C₂FSc₃ in P3̄m1, No. 164, V_C[0], simulation box of 24 atoms | DFT (r2SCAN) (remark: doubtful: the moment doesn't fit the electron count, so bands are partly filled on this k-mesh) | M_tot per cell 0.623 Bohr magnetons | max. atomic spin moment ms 0.060 Bohr magnetons
ZrTiO4 in I-4m2, (100) surface, 5.8 Å film | r2SCAN+D3(BJ) | calculated direct band gap 3.254 eV [experiment: bulk ZrTiO4 (alloy, Pbcn): band gap 3.65 eV (diffuse reflectance at room temperature)]
ordered GaP₀.₂₅As₀.₂₅Sb₀.₅ in P1, No. 1, V_As[0], simulation box of 32 atoms | WC | density of states within about 0.4 eV of the Fermi energy 0.199 states/eV per atom
Sb₂Se₂Te in R3m, No. 160 | HSE03 (remark: doubtful: the step to a band edge, which was taken from another method's bands, may not hold here) | calculated bandgap 0.24 eV
TiMoAl6 in C2/m, neutral Al vacancy (next to 8 Al, 2 Mo and 2 Ti), 24-atom cell | DFT (PBEsol) | density of states within about 0.4 eV of the Fermi energy 0.407 states/eV per atom
InGaSeTe in R3m, sheet, 3 layers | SCAN (remark: doubtful) | ionization energy 4.41 eV
ordered Ga₀.₅Al₁.₅O₃ in R3, No. 146, Si_Al (site 1 of 3), 8.33% Si doping | PBE+D3(BJ) | calculated maximum bandgap in the neighbourhood of the Fermi energy 3.898 eV | calculated highest occupied to lowest unoccupied eigenvalue gap 0.000 eV [experiment: Ga0.5Al1.5O3 (alloy, R-3c): band gap 7.88 eV (film, XPS energy-loss onset)]
CoCu(001) in P2/m, No. 10, 18.2 Å thick | DFT (PBE) | net spin moment 0.79 μB/atom
MoNbSe₄ in Cm, No. 8 | PBE+D3(BJ) | density of states within about 0.2 eV of the Fermi energy 0.551 states/eV per atom
TaPtSe4 in P-3m1 | DFT (r2SCAN) | density of states within about 0.4 eV of the Fermi energy 0.303 states/eV per atom
Ca₂LiMg(110) in Fm3̄m, No. 225, 8.4 Å thick | DFT (PBE) | average nearest-neighbour interatomic distance 3.335 angstrom | film thickness (nucleus to nucleus) 5.413 angstrom | minimum atomic pair distance r_min 3.327 angstrom
NiPt(101̄0) in R3̄m, No. 166, 3.9 Å thick | PET-OMat-S (machine-learned potential) | surface energy σ 1.96 J m-2
3C-CSi(110), 7.7-Å-thick slab passivated with hydrogen | DFT (PBE) | film thickness t between the outermost non-hydrogen atom centers 6.161 angstrom | minimum interatomic distance excluding H atoms 1.875 angstrom
SSe₅Ti₃, nanosheet | GFN1-xTB (tight binding) | calculated bandgap 0.41 eV
Nb4CN3 in Fmm2, neutral Nb vacancy (next to 2 C and 4 N), 24-atom cell, from the pure elements | DFT (PBE) (remark: doubtful: it includes the strain energy of another functional's geometry) | ΔEf 3.65 eV
CN₂Nb₂W in Amm2, No. 38 | DFT (PBE) | density of states within about 0.2 eV of the Fermi energy 0.176 states/eV per atom
InKTe₂ in I4/mcm, No. 140, Zn_In, 1 out of 8 | DFT (PBE) | calculated maximum bandgap in the neighbourhood of the Fermi energy 1.038 eV | calculated highest occupied to lowest unoccupied eigenvalue gap 0.000 eV
4H-ZnS in P63mc, (10-10) surface, 16.7 Å film | HSEsol | ionization energy 6.53 eV [experiment: ZnS (phase not stated): ionisation energy 7.5 eV (photothreshold)]
HfZrO4 in I41/a, (110) surface, 5.4 Å film | RPBE | electron affinity (EA) 2.18 eV
Ca₂Cl₂CuO₂(100) in I4/mmm, No. 139, 7.7 Å thick | DFT (PBE) | surface energy σ 0.76 J m-2
NbScSi₂(010) in Pmc2₁, No. 26, 5.2 Å thick | DFT-LDA (remark: doubtful: it includes the strain energy of another functional's geometry) | surface energy σ 2.38 J m-2
ordered Ta₀.₅Nb₀.₅N in P6̄m2, No. 187 | DFT (PBE) | cell length a 2.956 angstrom | unit cell dimension c 11.57 angstrom | calculated density 11.46 g/cm^3 | average nearest-neighbour interatomic distance 2.233 angstrom | minimum atomic pair distance r_min 2.231 angstrom
C₂GaTa in R3m, No. 160, Ga_Ta[0], 28-atom supercell, referenced to the pure elements | DFT (PBE) | ΔEf 3.31 eV
AsGa₂N in P3m1, No. 156 | WC | calculated bandgap 0.00 eV
Ba2SrHfTi2O9 in P3m1 | DFT (PBE) | calculated density 6.469 g/cm^3 | average nearest-neighbour interatomic distance 2.150 angstrom | cell length a 5.733 angstrom | unit cell dimension c 7.037 angstrom | average bond length from Ba to its 12 closest atoms 2.872 angstrom | average bond length from Sr to its 12 closest atoms 2.865 angstrom
Cl₈K₆Mn in Fm3̄m, No. 225 | DFT (PBEsol) | calculated density 2.049 g/cm^3 | average nearest-neighbour interatomic distance 2.829 angstrom | cell length a 12.29 angstrom | average bond length from K to its 6 closest atoms 3.103 angstrom
ordered AlP₀.₅As₀.₅ in P3m1, No. 156 | DFT (PBE) (remark: doubtful: it includes the strain energy of another functional's geometry) | formation energy per atom -0.56 eV atom⁻¹
In₂N₅Sc₂Y in R3m, No. 160 | DFT (PBE) | cell length a 3.329 angstrom | unit cell dimension c 39.90 angstrom
ordered Hf₀.₅Ti₀.₅C in R3̄m, No. 166 | DFT (PBEsol) | cell length a 3.158 angstrom | unit cell dimension c 15.39 angstrom
ordered HfS₁.₅Se₀.₅ in Cm, No. 8, nanosheet, 1 ML | PET-OMAD-S+D3(BJ) (machine-learned potential) | formation energy per atom -1.46 eV atom⁻¹
Cd5ZnS3Se3 in P3m1, Sb substituting for S (next to 4 Cd), 1 in 9 | DFT (r2SCAN) | calculated maximum bandgap in the neighbourhood of the Fermi energy 0.888 eV | calculated highest occupied to lowest unoccupied eigenvalue gap 0.000 eV
Hf₃SSe₃Te₂ in Cm, No. 8, nanosheet, 1 ML | r2SCAN+D3(BJ) | calculated direct band gap 0.482 eV